First-principles data

formula  symmetry  system  functional  remark  result  observed
Cu₂MoTi  P4mm  -  EAM (force field)  doubtful: it relaxed to a cell whose proportions differ from the given one's by over 8%  lowest optical phonon at the zone centre (negative if imaginary) 148.2 cm⁻¹  -
As₂CaCd₂  P-3m1  -1.5% biaxial strain in the (0001) plane  PBE0  -  theoretical band gap 1.5 eV  -
MgO₂Pb  P4/nmm  -  PBEsol  doubtful: it includes the strain energy of another functional's geometry  formation energy -1.7 eV per atom  -
C₄NbTa₂Ti  R3m  -1% biaxial strain in the (0001) plane  rev-vdW-DF2  -  theoretical band gap 0.0 eV  -
cubic SZn  -  -0.8% uniaxial strain along [001]  PET-OMAD-S (machine-learned potential)  -  energy relative to the unstrained cell 0.186 meV/atom; uniaxial stress, positive in tension -0.410 GPa  -
AlInSb₂  P-4m2  -  LDA  without LO-TO splitting  highest zone-center phonon 312 cm⁻¹  -
HfZr  P-6m2  at 4.5 GPa  PET-OMAD-S (machine-learned potential)  -  volume 21 Å³ per atom  -
Mo₃Te₈W  Pm  -1% uniaxial strain along [010]  PBE+D3(BJ)  -  density of states within about 0.4 eV of the Fermi level 0.360 states/eV per atom; energy relative to the unstrained cell 0.817 meV/atom; uniaxial stress, positive in tension -0.985 GPa  -
bcc Nb  -  -  r2SCAN  -  volume 18 Å³ per atom  volume 18.56 Å³/atom (diffraction)
AgCo₆Ni  P-6m2  -  r2SCAN  -  magnetic moment 1.5 μB per atom  -
Bi₂PbTe₄  I-4m2  -  PBE  without LO-TO splitting  highest zone-center phonon 101 cm⁻¹  -
GaB5N4P2  Amm2  -  r2SCAN+rVV10  -  theoretical smallest direct gap 1.018 eV  -
Al₂NP  P-4m2  +1.6% biaxial strain in the (110) plane  PBE  -  lowest optical phonon at the zone centre (negative if imaginary) 205.6 cm⁻¹  -
CuTaS3  Pnma  +2% biaxial strain in the (001) plane, other dimensions held  PBEsol  doubtful  mean in-plane stress, positive in tension 2.598 GPa  -
MoSSe  -  ultrathin sheet  PBEsol  doubtful  ionization energy 5.3 eV  -
Na₃PSe₄  I-43m  on the lattice of Na3SbSe4  PBEsol  doubtful  mean electronic relative permittivity 4.964; long-wavelength refractive index (mean over directions) 2.228  -
Ag₂Br₄Cl₂Sn  I4/mmm  -  AM05  doubtful  hole mass (harmonic mean over directions) 1.413 m_e  -
Cr₂Te₃  P-31c  -  r2SCAN  -  theoretical band gap 0.0 eV  -
Cl₂Cu  P4/mmm  -  PBE+D3  doubtful: it includes the strain energy of another functional's geometry  formation energy -0.3 eV per atom  Cl2Cu (C2/m): formation enthalpy -220.1 kJ/mol (298 K)
beta-tridymite SiO2  P63/mmc  +1.6% biaxial strain in the (10-10) plane  PET-MAD-S 1.6 (machine-learned potential)  -  energy relative to the unstrained cell 6.167 meV/atom; mean in-plane stress, positive in tension 3.653 GPa  -
Sc2YInO6  R3  +1.5% biaxial strain in the (0001) plane  r2SCAN  -  electron effective mass 0.53 electron masses  -
Cd4Se3Te  Pmm2  -  PET-MAD-S 1.6 (machine-learned potential)  -  volume 30 Å³ per atom  -
GeO₈Si₃  P-4  +0.5% biaxial strain in the (001) plane  rigid-ion Morse (force field)  doubtful  energy relative to the unstrained cell 0.325 meV/atom; mean in-plane stress, positive in tension 0.577 GPa  -
MgTe  Fm-3m  -  PBEsol  -  volume 26 Å³ per atom  MgTe (P63mc): volume 33.00 Å³/atom (diffraction)
AlInN₄Y₂  P3m1  -0.5% biaxial strain in the (0001) plane  HSE06@PBE  -  theoretical band gap 2.1 eV  -
rock-salt SbSn  -  -  LDA  -  density of states within about 0.2 eV of the Fermi level 0.438 states/eV per atom; mean Fermi velocity 13.65 10⁵ m/s  -
2H-AsGa  -  -  PBEsol+D3(BJ)  -  shear modulus (Hill average) 41.82 GPa; Young's modulus (Hill average) 106.1 GPa; elastic constant C11 138.3 GPa; elastic constant C12 52.77 GPa; elastic constant C13 35.99 GPa  AsGa (F-43m): shear modulus 46.6 GPa; AsGa (zincblende, F-43m): Young's modulus 120 GPa
chalcopyrite AgAlSe₂  -  at 6 GPa  HSE06@PBE  -  theoretical smallest direct gap 2.414 eV  AgAlSe2 (I-42d) at ambient pressure: band gap 2.55 eV
EuGe₂Pd₂  P4/nmm  +0.75% biaxial strain in the (110) plane  PET-OMat-S (machine-learned potential)  -  volume 20 Å³ per atom  -
delafossite YCuO2  R-3m  -  GW (G0W0@PBE)  -  theoretical smallest direct gap 3.747 eV  -
C₃Pb₃Sn₂Ti₂  R3m  -  LDA  doubtful  magnetic moment 0.1 μB per atom  -
B₂GaN₂P  P3m1  at 5 GPa  LDA  -  change in volume -2.252 %  -